Computed values

We ran r²SCAN+rVV10 on tetragonal PbCdTeO₆ (space group P4₂nm, no. 102) and found that its atomic volume is 13.0 Å3/atom.
When rhombohedral Cs₂TlBiBr₆ (space group R3̄, no. 148) is calculated with r²SCAN+rVV10, the atomic volume is 40.0 Å3/atom.
When tetragonal BaRhTeF (space group P4/nmm, no. 129) is calculated with DFT (r2SCAN), the atomic volume is 22.9 Å3/atom.
Experimentally, KAgSe (P4/nmm) has a volume of 25.84 Å³/atom (diffraction). When KAgSe (space group I4/mmm) is calculated with DFT (PBE), the atomic volume is 39.2 Å3/atom.
When monoclinic tetrapotassium divanadate (space group C2, no. 5) is calculated with DFT (r2SCAN), the atomic volume is 17.3 Å3/atom.
We ran r²SCAN+rVV10 on trigonal CaLa₃C (space group P3̄m1, no. 164) and found that its atomic volume is 31.8 Å3/atom.
We ran DFT (PBE) on La2Th2GeS5 (space group Pmn21) and found that its atomic volume is 24.9 Å3/atom.
Experiment gives NaNbO3 (R3c) a volume of 11.93 Å³/atom (84 K, diffraction). We ran DFT (r2SCAN) on N-phase sodium metaniobate and found that its atomic volume is 12.0 Å3/atom.
When monoclinic Lu₂BeTiO₆ (space group Pc, no. 7) is calculated with r²SCANh, the atomic volume is 10.3 Å3/atom.
Measurements on Co2MnSi (Fm-3m) find a volume of 11.09 Å³/atom (diffraction). When full-Heusler Co₂MnSi is calculated with DFT (r2SCAN), the atomic volume is 10.9 Å3/atom.
We ran DFT (r2SCAN) on hexagonal WTc₂C₃ (space group P6̄2m, no. 189) and found that its atomic volume is 10.0 Å3/atom.
When rhombohedral Li₈PtO₆ (space group R3̄, no. 148) is calculated with DFT (r2SCAN), the atomic volume is 8.4 Å3/atom.
We ran DFT (r2SCAN) on tetragonal PdCr₂O₄ (space group I4₁/amd, no. 141) and found that its atomic volume is 11.0 Å3/atom.
We ran DFT (r2SCAN) on Tl2CuNiCl6 (space group P4/mmm) and found that its atomic volume is 22.7 Å3/atom.
We ran DFT (PBE) on tetragonal NdNi₂O₄ (space group I4₁/a, no. 88) and found that its atomic volume is 11.5 Å3/atom.
When cubic ThCo₄Sn (space group F4̄3m, no. 216) is calculated with DFT (r2SCAN), the atomic volume is 15.8 Å3/atom.
When tetragonal Li₂MgHgAs₂ (space group P4̄m2, no. 115) is calculated with DFT (r2SCAN), the atomic volume is 20.2 Å3/atom.
When orthorhombic TmNi₂Sn (space group Pnma, no. 62) is calculated with DFT (r2SCAN), the atomic volume is 17.6 Å3/atom.
We ran r²SCAN+U on rhombohedral MnFeInO₄ (space group R3m, no. 160) and found that its atomic volume is 12.3 Å3/atom.
When scheelite gadolinium orthoniobate is calculated with r²SCAN+rVV10, the atomic volume is 12.6 Å3/atom.
When tetragonal LiTlMgTe₂ (space group I4̄m2, no. 119) is calculated with DFT (r2SCAN), the atomic volume is 30.3 Å3/atom.
When orthorhombic NaLaTc₂O₆ (space group Pmc2₁, no. 26) is calculated with r²SCAN+rVV10, the atomic volume is 11.9 Å3/atom.
When tetragonal Mn₄PtGa₃ (space group P4/mmm, no. 123) is calculated with DFT (r2SCAN), the atomic volume is 14.4 Å3/atom.
When monoclinic Ba₃CrSn₂O₉ (space group C2/m, no. 12) is calculated with r²SCAN+U, the atomic volume is 13.4 Å3/atom.